Computed values

compound, space group, system, functional, remark, atomic volume [A^3/atom], measured
AlGaO₂, R3̄m, uniaxial strain ∥ [11̄00]: +2.4%, rev-vdW-DF2, -, 10.8, -
CGe₂Pb₃Si₂, Cm, -, HSE06, -, 24.4, -
VNi6Bi, P4/mmm, -3% biaxial strain in the (001) plane, LDA, -, 11.5, -
Co₆GdLaB₄, P6/mmm, -, HISS, doubtful, 11.1, -
Cu₂ScYO₄, P3̄m1, -, GGA-PBEsol, -, 13.8, -
AlSb, P63/mmc, -, PET-MAD-S 1.6 (machine-learned potential), -, 23.4, AlSb (F-43m): volume = 28.86 Å³/atom (diffraction)
VAlO₄, F4̄3m, -, PET-OMat-S (machine-learned potential), -, 21.8, -
Rh₆VW, P6̄m2, -, MACE-MPA-0 (machine-learned potential), -, 14.1, -
Ge5SSe3Te, R3m, at 1.5 GPa, HSEsol+SOC, -, 21.8, -
orthorhombic SiS2, Ibam, +3% uniaxial strain along [100], rVV10, doubtful: it relaxed to a cell whose proportions differ from the given one's by over 8%, 24.5, unstrained SiS2 (Ibam): volume = 24.65 Å³/atom (diffraction)
hcp Cu, P63/mmc, -, PET-OMAD-S (machine-learned potential), -, 11.3, Cu (Fm-3m): volume = 11.81 Å³/atom (diffraction)
LiN₃, R3̄m, -, BLYP+D3(BJ), -, 10.8, -